TiSnO$_{4}$ (I$\bar{4}$m2) (+4.5% biaxial strain in (001), no Poisson relaxation) was studied in M08-HX, where its theoretical smallest direct gap equals 7.345 eV.

Within PBEsol+DMFT, Sr$_{2}$Li$_{2}$CoO$_{2}$S$_{2}$ (I4/mmm) (+1.5% axial strain in the [001] direction) is found to have a largest lasting moment of a d shell in the paramagnet of 2.797 μB and a largest instantaneous moment of a d shell of 2.845 μB.

TiNH (F$\bar{4}$3m) (with the lattice vectors of ZrNH) was studied in DFT-PBEsol, where its lowest optical phonon at the zone centre (negative if imaginary) equals -336.2 cm⁻¹.

α-PbO2 (Pbcn) was studied in DFT-r2SCAN (remark: without LO-TO splitting), where its highest zone-center phonon equals 623 cm-1. Measurements on PbO2 (P42/mnm) find a highest zone-centre phonon of 653 cm⁻¹ (Raman).

Within DFT-r2SCAN, Ti$_{5}$MoN$_{6}$ (P$\bar{3}$m1) is found to have a volume of 9.6 Å³/atom.

Within PET-OMAD-S (machine-learned potential), Pt$_{2}$PdAu$_{3}$ (P$\bar{3}$m1) is found to have a shear modulus (Hill average) of 42.48 GPa, a Young's modulus (Hill average) of 119.3 GPa, an elastic constant C11 of 299.6 GPa, an elastic constant C12 of 177.2 GPa, an elastic constant C13 of 161.4 GPa and an elastic constant C33 of 270.4 GPa.

Within rev-vdW-DF2, γ-GaSe (R3m) is found to have a volume of 24.9 Å³/atom. When GaSe (P63/mmc) is measured, the volume is 24.24 Å³/atom (diffraction).

Within SevenNet-l3i5 (machine-learned potential), Mg6NPSb2 (Fm-3m) is found to have a shear modulus (Hill average) of 29.46 GPa, a Young's modulus (Hill average) of 74.64 GPa, an elastic constant C11 of 111.2 GPa, an elastic constant C12 of 24.40 GPa, an elastic constant C44 of 22.63 GPa and a Poisson's ratio (Hill average) of 0.267.

MnSnAl (P4$_{2}$/mmc) (with the lattice vectors of MnGaAl) was studied in PBEsol+SOC, where its magnetic moment equals 0.42 μB/atom.

ordered MgSe$_{0.5}$Te$_{0.5}$ (I$\bar{4}$2d) ((100) biaxial strain, ε = -0.75%) was studied in GW (G0W0@r2SCAN), where its theoretical smallest direct gap equals 3.972 eV.

ordered Mg$_{0.5}$Zn$_{0.5}$O (P$\bar{4}$m2) ((001) biaxial strain, ε = +1%) was studied in vdW-DF-C09, where its theoretical band gap equals 1.81 eV. Experimentally, Mg0.5Zn0.5O (alloy) has a band gap of 4.5 eV (film).

ScAl$_{5}$N$_{6}$ (P$\bar{4}$m2) ((110) biaxial strain, ε = -0.8%) was studied in DFT-r2SCAN, where its lattice constant a equals 3.144 Å, its lattice constant c equals 13.30 Å, its density equals 3.332 g/cm³, its mean distance to the nearest neighbour equals 1.912 Å, its shortest distance from Al to its first shell of neighbours equals 1.896 Å and its longest distance from Al to its first shell of neighbours equals 1.901 Å.